According to PBEsol on HSE06 bands + SOC, MgO (+2% [001] uniaxial strain) has an isotropically averaged electron mobility μ_e at 300 K of 275.1 cm² V⁻¹ s⁻¹, an electron mobility μ_e in the loading direction at T = 300 K of 267.6 cm² V⁻¹ s⁻¹ and an electron mobility μ_e at 300 K averaged over directions normal to the stress axis of 278.9 cm² V⁻¹ s⁻¹. In experiments on unstrained MgO (rocksalt, Fm-3m), the electron mobility is 10 cm²/(V s) (300 K, Hall mobility).

At the PBEsol on HSE06 bands + SOC level, Mg2SeTe in R3m (-3.6% biaxial strain in the (0001) plane) shows an isotropically averaged electron mobility μ_e at 300 K of 340.4 cm² V⁻¹ s⁻¹, a μ_n (∥ strain plane, avg., 300 K) of 313.7 cm² V⁻¹ s⁻¹, an electron mobility μ_⊥ (perpendicular to the strained plane, T = 300 K) of 393.8 cm² V⁻¹ s⁻¹, a direction-averaged hole drift mobility at 300 K of 45.02 cm² V⁻¹ s⁻¹, a mean mobility of holes parallel to the strained plane at 300 K of 66.78 cm² V⁻¹ s⁻¹ and a component of the hole mobility tensor normal to the strained plane at 300 K of 1.506 cm² V⁻¹ s⁻¹.

At the PBEsol on HSE06 bands + SOC level, orthorhombic IrGaS in Pmn21 shows an isotropically averaged electron mobility μ_e at 300 K of 95.60 cm² V⁻¹ s⁻¹ and a direction-averaged hole drift mobility at 300 K of 242.6 cm² V⁻¹ s⁻¹.

According to PBEsol on HSE06 bands + SOC, hexagonal GeC in P-6m2 ((0001) biaxial strain, ε = -1%) has an isotropically averaged electron mobility μ_e at 300 K of 838.7 cm² V⁻¹ s⁻¹, a μ_n (∥ strain plane, avg., 300 K) of 777.7 cm² V⁻¹ s⁻¹, an electron mobility μ_⊥ (perpendicular to the strained plane, T = 300 K) of 960.7 cm² V⁻¹ s⁻¹, a direction-averaged hole drift mobility at 300 K of 235.8 cm² V⁻¹ s⁻¹, a mean mobility of holes parallel to the strained plane at 300 K of 350.6 cm² V⁻¹ s⁻¹ and a component of the hole mobility tensor normal to the strained plane at 300 K of 6.119 cm² V⁻¹ s⁻¹.

At the PBEsol on HSE06 bands + SOC level, trigonal GaAl2P3 in P3m1 shows an isotropically averaged electron mobility μ_e at 300 K of 434.5 cm² V⁻¹ s⁻¹, a 300 K electron mobility parallel to the basal plane of 430.3 cm² V⁻¹ s⁻¹, an electron mobility (∥ c, 300 K) of 443.0 cm² V⁻¹ s⁻¹, an electron mobility μ_e in the loading direction at T = 300 K of 443.0 cm² V⁻¹ s⁻¹, an electron mobility μ_e at 300 K averaged over directions normal to the stress axis of 430.3 cm² V⁻¹ s⁻¹ and a direction-averaged hole drift mobility at 300 K of 132.4 cm² V⁻¹ s⁻¹.

At the PBEsol on HSE06 bands + SOC level, InS in Pnnm shows an isotropically averaged electron mobility μ_e at 300 K of 98.20 cm² V⁻¹ s⁻¹, a μ_n (∥ strain plane, avg., 300 K) of 105.5 cm² V⁻¹ s⁻¹, an electron mobility μ_⊥ (perpendicular to the strained plane, T = 300 K) of 83.51 cm² V⁻¹ s⁻¹, a direction-averaged hole drift mobility at 300 K of 64.71 cm² V⁻¹ s⁻¹, a mean mobility of holes parallel to the strained plane at 300 K of 66.00 cm² V⁻¹ s⁻¹ and a component of the hole mobility tensor normal to the strained plane at 300 K of 62.12 cm² V⁻¹ s⁻¹. In the lab, it shows an electron mobility of 50 cm²/(V s) (single crystal, 295 K, Hall mobility, Hall effect).

According to PBEsol on HSE06 bands + SOC, InAlPSb in Pmm2 (-1% biaxial strain in the (001) plane) has an isotropically averaged electron mobility μ_e at 300 K of 1425 cm² V⁻¹ s⁻¹, a μ_n (∥ strain plane, avg., 300 K) of 1431 cm² V⁻¹ s⁻¹, an electron mobility μ_⊥ (perpendicular to the strained plane, T = 300 K) of 1413 cm² V⁻¹ s⁻¹, a direction-averaged hole drift mobility at 300 K of 472.6 cm² V⁻¹ s⁻¹, a mean mobility of holes parallel to the strained plane at 300 K of 558.5 cm² V⁻¹ s⁻¹ and a component of the hole mobility tensor normal to the strained plane at 300 K of 300.6 cm² V⁻¹ s⁻¹.

At the PBEsol on HSE06 bands + SOC level, trigonal BSe in P-3m1 shows an isotropically averaged electron mobility μ_e at 300 K of 423.9 cm² V⁻¹ s⁻¹, a 300 K electron mobility parallel to the basal plane of 458.0 cm² V⁻¹ s⁻¹, an electron mobility (∥ c, 300 K) of 355.9 cm² V⁻¹ s⁻¹ and a μ_h,c (300 K) of 470.6 cm² V⁻¹ s⁻¹.